First-principles data

monoclinic WNbZr2N4 (C2/m); RPA@r²SCAN; heat of formation -1.16 eV per atom
hexagonal MnZr3Sc3Sb2 (P-62m); r²SCAN (remark: doubtful: it includes the strain energy of another functional's geometry); heat of formation -0.57 eV per atom
tetragonal Al2GaCo3 (I4/mmm), I4/mmm-type order, 56% pairs of dissimilar atoms; WC (remark: doubtful: it includes the strain energy of another functional's geometry); energy relative to the ordered P4/mmm structure 1.915 meV/atom
hexagonal Ti7P3 (P63mc); HSE; volume per atom 15.0 A^3/atom
rhombohedral Mg4PbSSe4 (R3m); r²SCAN; density ρ 5.032 g cm⁻³; mean distance to the closest neighbouring atom 2.748 Å; a 3.907 Å; c 48.85 Å; average nearest-neighbor distance at the 6-coordinate Mg site 2.725 Å
tetragonal Pt2MnTi (P4/mmm), using the ZrMnPt2 cell parameters; PBEsol+SOC (remark: doubtful); total magnetic moment per atom 0.71 μ_B/atom
cubic Mn3Se4 (Fd-3m); HSE; density of states within about 0.4 eV of the Fermi energy 0.292 states/eV per atom; spin polarization near E_F 88.05 %; largest on-site spin moment 4.480 μB
monoclinic BiAs2InSe2Te4 (Pm); r²SCAN+rVV10; density ρ 6.472 g cm⁻³; mean distance to the closest neighbouring atom 2.779 Å; a 7.339 Å; unit-cell parameter b 4.094 Å; c 19.75 Å; angle β between the conventional lattice vectors a and c 99.01 degrees
triclinic C30H16N9 (P-1); BEEF-vdW; total magnetic moment per atom 0.02 μ_B/atom
rhombohedral NiCoGe2Si2 (R3m), at 2.5 gigapascals; r²SCAN; volume per atom 13.5 A^3/atom
trigonal Al6Te2Se3S (P3m1), (0001)-plane biaxial strain: +2%; PBEsol+D3; computed energy band gap 0.98 eV
tetragonal Cu4Ti3 (I4/mmm), (001)-plane biaxial strain: -1.2%; OFR2; density of states within about 0.2 eV of the Fermi energy 0.432 states/eV per atom; spin polarization near E_F -2.52 %; largest on-site spin moment 0.367 μB [experiment: unstrained Cu4Ti3 (I4/mmm): ordered moment 0.17 μB (single crystal, for Ti, 5 K, single-crystal neutron diffraction)]
tetragonal La2SmO4Cl (P4/mmm); PBEsol+U; largest on-site spin moment 4.922 μB
monoclinic PbMg3SrN4 (Cm); PET-OMat-S (machine-learned potential); heat of formation -0.42 eV per atom
hexagonal lutetium fluoride (P63/m); HSEsol; computed minimum vertical band gap 10.61 eV
tetragonal CuRh8 (I4/mmm); LDA; density of states within about 0.2 eV of the Fermi energy 1.706 states/eV per atom